Simulation summary

Task: estimate the GGA-PBE result for TaW2 (Fmmm).
Answer: near-Fermi-level density of states (DOS, window half-width ≈ 0.4 eV) 0.477 states/eV per atom

Q: What does HSE give for a sheet of CdF2 (two layers, turned 180°, F over F)?
A: The VBM depth below vacuum is 10.37 eV.

In the lab, NaNbO3 (Pbcm) shows a volume of 11.88 Å³/atom (diffraction).
Q: What does GGA-PBEsol give for NaNbO3 (Amm2)?
A: The average volume per atom is 12.3 Å³/atom.

Task: estimate the GGA-PBEsol result for WReP2 (Pmm2).
Answer: calculated band gap 0.00 eV

Q: What does MACE-MPA-0 (machine-learned potential) give for TaVCo₆ (Cmmm, no. 65) (1/1 superlattice)?
A: The E_f is -0.11 eV/atom.

Q: What does PBEsol+D3 give for a freestanding sheet of SbBiSeTe₂ (2L, θ = 180°, Te atop Te) (remark: doubtful)?
A: The EA is 4.43 eV.

Q: What does SCAN give for CoCuIn (P3m1, no. 156)?
A: The net spin moment is 0.47 μB per atom.

Q: What does DFT-LDA give for a freestanding sheet of MoTe₂ (molybdenum ditelluride) (parallel-stacked bilayer, Te on top of Te)?
A: The adhesion energy between the two layers is 0.079 J/m2.

Task: estimate the DFT-LDA result for MoVS₄ (P-6m2, no. 187).
Answer: near-Fermi-level density of states (DOS, window half-width ≈ 0.4 eV) 0.405 states/eV per atom and max. atomic spin moment m_s 0.005 Bohr magnetons

Q: What does rigid-ion Morse (force field) give for SnGeO₄ (P-42₁m, no. 113) (2/2 superlattice)?
A: The average volume per atom is 10.6 Å³/atom.

Q: What does PET-MAD-S 1.6 (machine-learned potential) give for CuAuAgIn (P4/mmm, no. 123) (1/1 superlattice)?
A: The G_Hill is 19.41 GPa and the Young's modulus (Voigt–Reuss–Hill average) is 54.55 GPa.

Q: What does GGA-PBE give for Al₃SbAs₂ (P3m1, no. 156)?
A: The electron effective mass m* is 0.09 m_e.

Q: What does r²SCAN give for hcp Pd (P63/mmc) (remark: doubtful)?
A: The near-Fermi-level density of states (DOS, window half-width ≈ 0.4 eV) is 1.646 states/eV per atom.

Q: What does HSE06@PBE give for MgZnCd₂Te₄ (P-4m2, no. 115) (2/2 superlattice)?
A: The calculated band gap is 1.94 eV.

Task: estimate the GGA-PBEsol result for MgCdZn₂O₄ (Pm, no. 6) (2/2 superlattice).
Answer: calculated band gap 0.59 eV

Q: What does revPBE give for Li2SrTaNbO7 (I4mm) (1 + 1 superlattice)?
A: The calculated band gap is 1.58 eV.